First-principles data

Li2SbNbO6 in R-3 (under uniaxial strain of +1.5% in the [0001] direction) was studied in PBEsol, where its volume equals 10.6 Å³/atom.
Within SevenNet-l3i5 (machine-learned potential), AuAg3In in R3m is found to have a volume of 19.2 Å³/atom.
Within SCAN, diamond cubic Si in Fd-3m is found to have a volume of 20.1 Å³/atom. In the lab, it shows a volume of 20.02 Å³/atom (diffraction).
Within SevenNet-0 (machine-learned potential), ordered In0.5Ga0.5P0.5As0.5 in I212121 is found to have a volume of 24.8 Å³/atom.
cotunnite-type stannous chloride was studied in r2SCAN+rVV10, where its volume equals 25.9 Å³/atom. As measured, it has a volume of 26.49 Å³/atom (diffraction).
ordered In0.5Ga0.5P0.5Sb0.5 in Pmm2 (under biaxial strain of -1% in the (001) plane) was studied in r2SCAN, where its volume equals 26.9 Å³/atom.
Within LDA, S in P3221 (at 3 GPa) is found to have a volume of 18.3 Å³/atom. Measurements on S (Fddd) at ambient pressure find a volume of 26.15 Å³/atom (293 K, diffraction).
Fe3SnGe in R3m (-2.25% biaxial strain in the (0001) plane) was studied in MACE-MPA-0 (machine-learned potential), where its volume equals 14.5 Å³/atom.
ordered CdTe0.25Se0.5S0.25 in P-42m was studied in PET-OMat-S+D3(BJ) (machine-learned potential), where its volume equals 29.2 Å³/atom.
GeSb2Se2Te2 in I-4m2 was studied in r2SCAN, where its volume equals 28.5 Å³/atom.
Within MACE-MPA-0 (machine-learned potential), BaClBr in P4/nmm is found to have a volume of 34.0 Å³/atom.
Within rev-vdW-DF2, GaB5N6 in P-62m is found to have a volume of 9.6 Å³/atom.